Computed values

When Na2GeS3 (Cmc21) is calculated with r²SCAN, the atomic volume is 24.8 A^3/atom.
We ran GGA-PBE on Ge3N8Si3 (C2, #5) (+2.4% [100] uniaxial strain) and found that its CBM effective mass is 0.33 m₀.
When Fe6Ge6Sc (P6/mmm, #191) ([1-100], [11-20] shear strain component = +1.5%) is calculated with GGA-PBE, the magnetic moment is 0.84 Bohr magnetons per atom.
We ran MACE-MPA-0+D3(BJ) (machine-learned potential) on LuO7Si2Y (C2, #5) (remark: without LO-TO splitting) and found that its ω_max(Γ) is 1051 cm⁻¹.
We ran BLYP+U on Cu4GaO8Sc3 (P-3m1, #164) and found that its calculated bandgap energy is 1.47 eV.
We ran GGA-PBEsol on AuCu3-type In3Sc (Pm-3m, #221) (-2.4% [111] uniaxial strain) and found that its atomic volume is 21.9 A^3/atom. As measured, unstrained In3Sc (Pm-3m) has a volume of 22.18 Å³/atom (diffraction).
We ran LAK on OPZr2 (R-3m, #166) (under 7.5 GPa) (remark: doubtful: the average over energy may be far from the value at the Fermi level itself, and can even change the other way) and found that its DOS within ~0.2 eV of E_F is 0.500 states/eV per atom.
We ran HSE06@PBE on InNPSb (P3m1, #156) and found that its calculated bandgap energy is 0.76 eV.
We ran PBE+D3(BJ) on SnZnO2 (P21/m) and found that its formation enthalpy is -1.22 eV atom⁻¹.
We ran GGA-PBE on hexagonal close-packed ruthenium (under 12 GPa) and found that its DOS within ~0.2 eV of E_F is 0.764 states/eV per atom.
When α-Ga2O3 (R-3c) (+2% uniaxial strain along [0001]) is calculated with HSE06@PBE, the calculated bandgap energy is 4.29 eV. Experimentally, unstrained Ga2O3 (α, corundum, R-3c) has a band gap of 5.1 eV.
We ran GGA-PBE on alpha-tin and found that its atomic volume is 36.5 A^3/atom. When it is measured, the volume is 34.19 Å³/atom (diffraction).
We ran GGA-PBE on GeN8Si4Sn (Pm, #6) ((001) in-plane biaxial strain of -2%) and found that its calculated direct band gap is 2.679 eV.
When Al2BrSb (P-6m2, #187) is calculated with rev-vdW-DF2, the atomic volume is 29.4 A^3/atom.
We ran PET-OMat-S (machine-learned potential) on CdCuO2 (Pmc21, #26) (remark: doubtful: it relaxed to a cell whose proportions differ from the given one's by over 8%) and found that its atomic volume is 13.8 A^3/atom.
When Al5Co (R-3c, #167) is calculated with EAM (force field), the C11 is 83.79 GPa, the C12 is 105.3 GPa, the C13 is 55.67 GPa, the C33 is 139.0 GPa and the C44 is -15.98 GPa.
We ran PBE+U on CoMg2MnO5 (Ima2, #46) and found that its atomic volume is 10.6 A^3/atom.
When CdO4SnZn (Pmc21, #26) (under 4 GPa) is calculated with HSE06, the calculated direct band gap is 2.297 eV.
We ran r²SCAN on AgCsF3 (I4/mcm, #140) and found that its length of lattice vector a is 6.334 Å, its unit-cell parameter c is 8.721 Å, its calculated density is 5.652 g/cm³, its mean nearest-neighbour distance is 2.322 Å, its d_min(Cs–first shell) is 3.129 Å and its distance from Cs to its farthest first-shell neighbor is 3.167 Å. Measurements on AgCsF3 (I4/mcm) find a = 6.489, c = 8.52 Å (diffraction).
When SnGeO2 (Cm) is calculated with LDA, the CBM effective mass is 0.43 m₀.
When ZnSiO3 (zinc metasilicate) (Ibam, #72) (-1% [010] uniaxial strain) is calculated with GGA-PBEsol, the m_h* (harmonic average over directions) is 1.560 m₀, the total energy per atom referenced to zero strain is 0.182 meV/atom and the applied uniaxial stress (σ > 0 for tension) is -0.337 GPa.
When Al2NP (R-3m, #166) is calculated with GGA-PBEsol, the atomic volume is 11.8 A^3/atom.
When AlZn (Pm-3m, #221) is calculated with r²SCAN (remark: doubtful: it includes the strain energy of another functional's geometry), the energy per atom referenced to the Cm structure is 116.9 meV/atom.
We ran LDA on CuO (cupric oxide) (P4/nmm, #129) and found that its DOS within ~0.4 eV of E_F is 0.485 states/eV per atom and its maximum zone-centre vibrational frequency of the computational cell is 611.2 cm⁻¹.